At the DFT-LDA level, BaAg2SnSe3Te (space group P1) shows a heat of formation of -0.63 eV per atom.

According to SevenNet-0 (machine-learned potential), Fe6CN2 (space group P-31m) has a heat of formation of -0.13 eV per atom.

At the HSE06 hybrid DFT level, AgCu3Al3 (space group I4mm) shows a heat of formation of -0.13 eV per atom.

At the vdW-DF3-opt2 level, RhSn2 (space group Fm-3m) shows a heat of formation of -0.38 eV per atom.

According to PET-OMat-S (machine-learned potential), Ti3Rh2Cu2Al (space group Pmm2) has a heat of formation of -0.40 eV per atom.

At the TPSS level, Mg2Nb2O7 (space group C2/m) (remark: doubtful: it includes the strain energy of another functional's geometry) shows a heat of formation of -2.59 eV per atom.

According to GGA-PBEsol, La2Ir4GaSn3 (space group P-4m2) has a heat of formation of -0.59 eV per atom.

According to SevenNet-0 (machine-learned potential), Ca3OTe2 (space group P-3m1) has a heat of formation of -1.85 eV per atom.

According to r2SCAN+rVV10, Sn2TiS6 (space group P-31m) has a heat of formation of -0.84 eV per atom.

According to r2SCAN meta-GGA, Cs2Cu2HfTe4 (space group C222) has a heat of formation of -0.84 eV per atom.

According to r2SCAN meta-GGA, MoCu (space group Pmma) has a heat of formation of 0.26 eV per atom.

According to RPA@r2SCAN, SnMo2S5Te (space group P3m1) has a heat of formation of -0.58 eV per atom.

According to GGA-PBEsol, Mn2Ag3 (space group I4/mmm) (remark: not the ground state) has a heat of formation of 0.31 eV per atom.

According to r2SCAN meta-GGA, ZrFe2Sb (space group P63/mmc) (remark: not the ground state) has a heat of formation of -0.14 eV per atom.

According to PET-OMAD-S (machine-learned potential), Y2GaInN4 (space group Cmmm) has a heat of formation of -0.82 eV per atom.

According to GGA-PBEsol, Fe2NiAl3 (space group P4/mmm) has a heat of formation of -0.49 eV per atom.

According to SevenNet-0 (machine-learned potential), monoclinic KO3Cl has a heat of formation of -0.80 eV per atom. In the lab, KO3Cl (P21/m) shows a formation enthalpy of -397.7 kJ/mol (298.15 K, National Bureau of Standards evaluation of thermochemical measurements).

According to r2SCAN+rVV10, V5Pd (space group C2/m) has a heat of formation of -0.13 eV per atom.

According to GGA-PBEsol, Zn3Hg3Se5Te (space group C2/m) has a heat of formation of -0.19 eV per atom.

At the DFT-LDA level, BGa2Sb3As6 (space group P3m1) (remark: doubtful: it includes the strain energy of another functional's geometry) shows a heat of formation of 0.16 eV per atom.

At the GGA-PBEsol level, Sc2CoAl (space group P4/mmm) shows a heat of formation of -0.42 eV per atom.

According to HSE06+D3(BJ), C4Br6 (space group C2/m) (remark: doubtful: it includes the strain energy of another functional's geometry) has a heat of formation of 0.28 eV per atom.

According to N12, Cd6Zn2Se5Te3 (space group P3m1) (remark: doubtful: it includes the strain energy of another functional's geometry) has a heat of formation of -0.46 eV per atom.

According to BEEF-vdW, Pt3AuSn8 (space group R-3) (remark: doubtful: it includes the strain energy of another functional's geometry) has a heat of formation of -0.25 eV per atom.

According to GGA-PBEsol, Na2UO3 (space group C2/m) has a heat of formation of -2.34 eV per atom.

At the MACE-MPA-0 (machine-learned potential) level, LaYBiO2 (space group P4/mmm) shows a heat of formation of -2.77 eV per atom.

According to r2SCAN meta-GGA, Au2CdGeTe4 (space group Amm2) has a heat of formation of -0.11 eV per atom.

According to r2SCAN meta-GGA, Ag3Ba2SrAsSb2 (space group Amm2) has a heat of formation of -0.78 eV per atom.

At the r2SCAN meta-GGA level, Ni2Cu7 (space group P-31m) shows a heat of formation of 0.02 eV per atom.

According to PET-OMat-S (machine-learned potential), ZrIr2Co (space group P4/mmm) has a heat of formation of -0.56 eV per atom.

According to DFT-LDA, MgIn2HfO6 (space group R-3) (remark: doubtful: it includes the strain energy of another functional's geometry) has a heat of formation of -2.61 eV per atom.

According to mBEEF, ZrNbN (space group P4/nmm) has a heat of formation of -1.21 eV per atom.